DFT results

At the PET-OMat-S+D3(BJ) (machine-learned potential) level, orthorhombic BaSrTiSnO6 (space group Pmmm) shows a lowest ω_opt(Γ) (< 0 if imaginary) of -244.3 1/cm.
At the GW (G0W0@PBEsol) level, cubic CsSnBr3 (space group Pm-3m) shows a computed min. direct gap of 1.143 eV.
When CsI (Pm-3m) is measured, the band gap is 6.0 eV. According to HSE06@PBE, rock-salt CsI has a computed bandgap of 4.93 eV.
Measurements on RuTe2 (Pa-3) find a volume of 21.75 Å³/atom (diffraction). At the r²SCAN level, RuTe2 (space group Pa-3) shows an atomic volume of 22.3 Å³ per atom.
At the PBE level, tetragonal Sr2TiNbO6 (space group P4/mmm) (at p = 8 GPa) shows an a-axis lattice constant of 3.947 Å, a c of 7.880 Å, a mass per unit volume of 5.573 g/cm3, a mean NN distance of 2.114 Å, a distance from niobium to the closest atom in its first coordination shell of 1.973 Å and a longest Nb bond length in the first coordination shell of 1.988 Å.
According to LDA, IrPt2NiSi4 (space group Pm) (-1.5% biaxial strain in the (100) plane) has a longest Ni bond length in the first coordination shell of 2.795 Å and a lattice strain perpendicular to the (100) planes of 1.449 %.
At the PBE level, trigonal CdZn5S5Se (space group P3m1) shows an elastic tensor component C13 of 38.21 GPa, an elastic tensor component C33 of 123.5 GPa, an elastic tensor component C44 of 23.95 GPa, a ν_H of 0.308, an aggregate compressional wave velocity V_P of 4.838 km s⁻¹ and a speed of sound (shear waves, polycrystal) of 2.548 km s⁻¹.
When unstrained CoF2 (rutile, P42/mnm) is measured, the ordered moment is 2.57 μB (powder, for Co, neutron diffraction). At the HSE03 level, tetragonal CoF2 (space group P42/mnm) (under biaxial strain of +1.6% in the (001) plane, other dimensions fixed) shows a maximum local spin moment of 2.792 μB.
According to PBE, Cs2AgSbCl6 double perovskite ((001) in-plane biaxial strain of +3%) has a strain-induced change in total energy of 6.747 meV per atom and a mean in-plane stress σ_∥ (positive = tensile) of 1.009 GPa.
At the SCAN level, orthorhombic W2AlN3 (space group Immm) shows a DOS near E_F (about ±0.2 eV) of 0.248 states/eV per atom.
At the PBE+D3(BJ) level, orthorhombic Al2Se2ClBr (space group Pmm2) ((001) in-plane biaxial strain of -1.2%) shows a lowest ω_opt(Γ) (< 0 if imaginary) of 59.76 1/cm, a direction-averaged optical dielectric constant of 5.610 and a directionally averaged long-wavelength refractive index of 2.369.
At the HSE06 level, Hg3S2Te (space group P3m1) (on the lattice of Cd3S2Te) shows a computed bandgap of 0.00 eV.
According to PET-OMAD-S (machine-learned potential), rhombohedral CsNaClI (space group R3m) has a bulk modulus of 14 GPa.
At the PBE level, Ti3PtSi4 (space group Pm) shows a DOS near E_F (about ±0.2 eV) of 0.648 states/eV per atom.
According to mBJ, BaNCTeCl (space group P21/m) (+2.4% biaxial strain in the (100) plane) (remark: doubtful) has a hole effective mass m_h* harmonically averaged over directions of 2.165 m_e.
At the PBEsol level, tetragonal LuPb2NbO6 (space group P4/mmm) (remark: doubtful) shows an average electron effective mass of 0.46 m_e.
At the PBEsol level, monoclinic Ru3Ga4 (space group C2/m) shows an atomic volume of 16.2 Å³ per atom.
According to PBE+D3(BJ), rhombohedral Sb2Se2Te (space group R3m) (under biaxial strain of +2% in the (0001) plane, other dimensions fixed) has a mean NN distance of 2.934 Å, a distance from selenium to the closest atom in its first coordination shell of 2.846 Å and a longest Se bond length in the first coordination shell of 3.031 Å.
At the PBE level, Ba2Zr2N3F3 (space group P4mm) (-0.5% biaxial strain in the (001) plane) shows an a-axis lattice constant of 4.288 Å, a c of 9.510 Å, a mass per unit volume of 5.281 g/cm3, a mean NN distance of 2.255 Å, a distance from nitrogen to the closest atom in its first coordination shell of 1.913 Å and a longest N bond length in the first coordination shell of 2.172 Å.
At the rev-vdW-DF2 level, MnNiS2 (space group R3m) (remark: not the ground state) shows a mass per unit volume of 4.370 g/cm3, a mean NN distance of 2.200 Å, an a-axis lattice constant of 3.652 Å, a c of 17.54 Å and an average nearest-neighbor distance at the 4-coordinate S site of 2.221 Å.
According to PBEsol, monoclinic SnSi3 (space group C2) (lattice parameters set to GeSi3 values) has a DOS near E_F (about ±0.2 eV) of 0.180 states/eV per atom.
According to PBE, a two-dimensional (2D) nanosheet of HfS2 has a computed bandgap of 1.28 eV.
At the MACE-MPA-0 (machine-learned potential) level, LiSnS3 (space group P4mm) shows a formation energy per atom of -0.32 eV per atom.
In experiments on Pd (Fm-3m) at ambient pressure, the volume is 14.71 Å³/atom (diffraction). At the MEAM (force field) level, Pd (at p = 5 GPa) shows an atomic volume of 14.4 Å³ per atom.